ferroelectric LiTaO3; PBE; enthalpy of formation: -2.73 eV/atom; vs lab value: formation enthalpy = -1419.2 kJ/mol (hexagonal, 298 K)
HfNbNO3 (space group P21), -1.5% biaxial strain in the (001) plane; r2SCAN; V/N: 10.9 Å3/atom
Ir2GaSb (space group P-6m2), +4.5% shear strain between [11-20] and [1-100]; PBEsol; density of states N(E) averaged over approximately E_F ± 0.2 eV: 0.404 states/eV per atom; mean Fermi speed: 7.218 10⁵ m/s
cubic Ni3Si (space group Fm-3m); PBEsol; V/N: 10.5 Å3/atom
pyrite-type MgTe2 (space group Pa-3), -1.5% biaxial strain in the (111) plane; PBEsol; unit cell dimension a: 6.956 Å; ρ: 5.519 g/cm3; average nearest-neighbor distance ⟨d_NN⟩: 2.808 Å; min. Mg–1NN distance: 2.891 Å; first-shell Mg bond distance (max.): 2.916 Å; relative change in the (111) interplanar spacing: 1.101 %; vs lab value: unstrained MgTe2 (Pa-3): a = 7.025 Å (diffraction)
orthorhombic HfTi3N4 (space group Cmmm), +2% biaxial strain parallel to (001); revTPSS; density of states N(E) averaged over approximately E_F ± 0.2 eV: 0.435 states/eV per atom
trigonal Ti3Mo3Al2C4 (space group P3m1); PBEsol; V/N: 12.1 Å3/atom
cubic Pr6Fe4Pt13 (space group Im-3m); PBE; V/N: 19.8 Å3/atom
tetragonal Co15In4Ge (space group P4/mmm); PBE; unit cell dimension a: 3.779 Å; c-axis lattice parameter: 17.96 Å
orthorhombic Ba3Ti2ZrO9 (space group Cmmm), -0.8% biaxial strain parallel to (001); revTPSS; effective mass of electrons: 0.63 mₑ
tetragonal Sr2PbSnO6 (space group P4/mmm); PBEsol; ρ: 6.942 g/cm3; average nearest-neighbor distance ⟨d_NN⟩: 2.218 Å; unit cell dimension a: 4.147 Å; c-axis lattice parameter: 8.306 Å; mean bond length between the Pb site and its 6 nearest neighbours: 2.096 Å
tetragonal FeRuVO6 (space group P42nm); r2SCAN; maximum site-projected spin moment: 4.050 μB
tetragonal GeSi9 (space group I-4); PET-OMat-S (machine-learned potential); Hill shear modulus: 59.11 GPa; Young's modulus (Voigt–Reuss–Hill average): 143.8 GPa; C11: 153.7 GPa; C12: 44.83 GPa; C13: 54.65 GPa; C33: 144.4 GPa
orthorhombic Mn2SiB (space group Pmn21); MACE-MPA-0 (machine-learned potential); K_0: 177 GPa
tetragonal HfZr2TiO8 (space group I-42m), uniaxial [110] strain of +1%; PET-MAD-S 1.6 (machine-learned potential); V/N: 11.0 Å3/atom
Nb3Co3Ge2Si (space group P-62m); PBEsol; enthalpy of formation: -0.55 eV/atom
tetragonal TiMoCoAl5 (space group P4/mmm), uniaxial [100] strain of +1%; LDA; density of states N(E) averaged over approximately E_F ± 0.2 eV: 0.725 states/eV per atom; energy relative to the unstrained structure: 0.231 meV atom⁻¹; σ_uniaxial (tensile > 0): 0.605 GPa
VSe2, sheet, in-plane strain: -1%, biaxial; PBEsol; net spin moment: 0.30 Bohr magnetons per atom
calcite-type SrCO3, uniaxial [1-100] strain of +1.5%; PBEsol; effective mass of electrons: 0.71 mₑ
tetragonal Sr2MnFeO6 (space group P4/mmm), +1.6% biaxial strain in (100), no Poisson relaxation; PBEsol (remark: doubtful); spin polarization ratio near the Fermi energy: 33.62 %
Ba2P (space group R-3m); r2SCAN+D3(BJ); ρ: 3.401 g/cm3; average nearest-neighbor distance ⟨d_NN⟩: 3.169 Å; unit cell dimension a: 4.623 Å; c-axis lattice parameter: 24.19 Å; mean bond length between the P site and its 6 nearest neighbours: 3.169 Å
monoclinic WTi2Se6 (space group C2/m); r2SCAN+rVV10; enthalpy of formation: -0.97 eV/atom
monoclinic AlGaO3 (space group Cm); HSEsol; calculated energy band gap: 4.73 eV; vs lab value: AlGaO3 (alloy, R-3c): band gap = 6.45 eV (film, XPS energy-loss onset)
Mg5Ag (space group R32); PBEsol; V/N: 20.4 Å3/atom
YInGaAs3 (space group C2/m); PET-OMat-S (machine-learned potential); K_0: 60 GPa
hexagonal diamond Si, +1.5% biaxial strain parallel to (0001); LDA; effective mass of electrons: 0.28 mₑ; vs lab value: unstrained Si (phase not stated): electron mass = 0.19 m_e (smallest effective mass)
trigonal LiSbO2 (space group P3m1); PBE+D3; calculated energy band gap: 1.43 eV
Mo4SeTe7 (space group Pm), -1.5% biaxial strain in the (001) plane; rev-vdW-DF2; first-shell Mo bond distance (max.): 2.729 Å; relative change in the (001) interplanar spacing: 0.805 %
ZnSnN2 (space group P3m1); PBE (remark: without LO-TO splitting); maximum zone-center phonon frequency (no LO-TO splitting): 600 1/cm
WMoS4 (space group Pm), +1% biaxial strain in the (001) plane, other dimensions held; GW (G0W0 from PBE); calculated energy band gap: 1.24 eV; vs lab value: unstrained WMoS4 (alloy, P63/mmc): band gap = 1.4 eV (photoluminescence at ambient conditions)
tetragonal FePtCo6 (space group P4/mmm), shear strain of +1.8% between the [001] and [100] directions; PBEsol; density of states N(E) averaged over approximately E_F ± 0.2 eV: 1.182 states/eV per atom; spin polarization ratio near the Fermi energy: -60.15 %; maximum site-projected spin moment: 2.541 μB; energy relative to the unstrained structure: 1.658 meV atom⁻¹; shearing stress: 2.653 GPa
Al3GaAs4 (space group P-43m), -2.25% biaxial strain in the (111) plane; PBEsol; unit cell dimension a: 5.616 Å; ρ: 4.226 g/cm3; average nearest-neighbor distance ⟨d_NN⟩: 2.425 Å; min. Ga–1NN distance: 2.426 Å; first-shell Ga bond distance (max.): 2.454 Å; relative change in the (111) interplanar spacing: 1.220 %